[DFT-r2SCAN] LaRhAs (I4_1md): lattice parameter a = 4.199 Å, unit-cell edge length c = 14.98 Å [experiment: a = 4.187, c = 14.95 Å (diffraction)]
[DFT-PBE] RuIr3O8 (Cmmm): lattice parameter a = 6.412 Å, b lattice parameter = 6.413 Å, unit-cell edge length c = 6.349 Å
[DFT-PBE] MgCoO2 (Pmn2_1) (remark: not the ground state): lattice parameter a = 3.281 Å, b lattice parameter = 5.665 Å, unit-cell edge length c = 5.192 Å, mass per unit volume = 3.966 g/cc, mean nearest-neighbor separation = 1.982 Å, smallest interatomic separation = 1.979 Å
[DFT (LDA)] Ga2Al2P3Sb (R3m), As substituting for Sb, 1 in 4: lattice parameter a = 3.930 Å, unit-cell edge length c = 38.58 Å, doped-site bond distance d_avg, averaged over the 4 nearest neighbours = 2.414 Å, atomic volume change ΔΩ/Ω0 = -1.587 %
[DFT-r2SCAN] Sn2Ge3Si7 (P3m1), P substituting for Si (site 6 of 7), 14.3% P: lattice parameter a = 4.042 Å, unit-cell edge length c = 19.34 Å, doped-site bond distance d_avg, averaged over the 4 nearest neighbours = 2.420 Å, atomic volume change ΔΩ/Ω0 = -0.517 %
[DFT-r2SCAN] TiVGe4 (F222): lattice parameter a = 4.920 Å, b lattice parameter = 8.504 Å, unit-cell edge length c = 8.668 Å, mass per unit volume = 7.131 g/cc, mean nearest-neighbor separation = 2.588 Å, mean nearest-neighbour (NN) distance of vanadium for a coordination number of 10 = 2.741 Å
[DFT-PBEsol] WSSe, phosphorus on the selenium site (P_Se) in a sheet, 1 out of 12: lattice parameter a = 3.202 Å, thickness d from the bottommost to the topmost atom = 3.319 Å, doped-site bond distance d_avg, averaged over the 3 nearest neighbours = 2.443 Å, areal strain based on area per atom = -0.361 %
[DFT-PBEsol] HfZrSe4 (I-4m2): lattice parameter a = 5.273 Å, unit-cell edge length c = 10.89 Å
[DFT-PBE] ZrTiSi2 (P21/m), under +1% of biaxial strain in the (100) plane (on the ordered crystal's own axes): lattice parameter a = 5.156 Å, b lattice parameter = 3.761 Å, unit-cell edge length c = 6.879 Å
[DFT-PBE] zinc-blende gallium nitride, arsenic on the nitrogen site (As_N), 1 out of 27: lattice parameter a = 4.595 Å, doped-site bond distance d_avg, averaged over the 4 nearest neighbours = 2.262 Å, atomic volume change ΔΩ/Ω0 = 3.025 %
[DFT-PBEsol] Si3As4 (P31c): lattice parameter a = 10.04 Å, unit-cell edge length c = 7.277 Å
[DFT-PBE] Co3InSnS2 (R-3m), aluminum on the tin site (Al_Sn), 1 out of 4: lattice parameter a = 5.265 Å, unit-cell edge length c = 13.62 Å, doped-site bond distance d_avg, averaged over the 6 nearest neighbours = 2.573 Å, atomic volume change ΔΩ/Ω0 = -1.558 %